According to r²SCAN+rVV10, Ac1 Se2 (No. 14) has a formation energy of -2.08 eV per atom.
At the r²SCAN+rVV10 level, As4 Cd1 Sn2 Zn1 (No. 82) shows a bulk modulus of 61 GPa.
At the HSE06 level, BPSeS2 (P-1) shows a calculated least direct gap of 3.57 eV and a calculated band gap with spin-orbit coupling of 3.46 eV.
According to r2SCAN, BaMn4O8 (I4/m) has a formation energy of -2.23 eV per atom.
According to PBEsol, Ba2 Ir5 Pd3 Sc8 (No. 139) has a bulk modulus of 55 GPa.
According to r²SCAN+rVV10, Cd2 F6 Hg1 (No. 164) has a shear modulus of 30 GPa and a Young's modulus of 83 GPa.
At the r2SCAN level, Al2 Mg1 O4 (No. 13) shows a volume of 9.3 Å³ per atom. Experiment gives Al2 Mg1 O4 (Fd-3m) a volume of 9.45 Å³/atom (diffraction).
According to r2SCAN, As4 Cs1 La1 Ru4 (No. 65) has a volume of 21.1 Å³ per atom.
According to r2SCAN, the (101̄1) C2 Mo1 Zr1 surface (No. 194) has a surface energy of 2.88 J/m².
According to r2SCAN, the (110) Mg1 Nb1 Rh1 Zn1 surface (No. 216) has a surface energy of 1.84 J/m².
According to r²SCAN+rVV10, a neutral Se vacancy in Lu2ZnSe4 (P63mc) has a change of the net moment by a vacancy of 0.00 μB.
According to a hydrogen-like model (on r²SCAN+rVV10's band mass), a Zn-on-Ga substitution in tetragonal AgGaS₂ (remark: a hydrogen-like estimate) has a defect's acceptor level, above the valence-band top of 0.11 eV and a defect's deepest level, from the nearer band edge of 0.11 eV.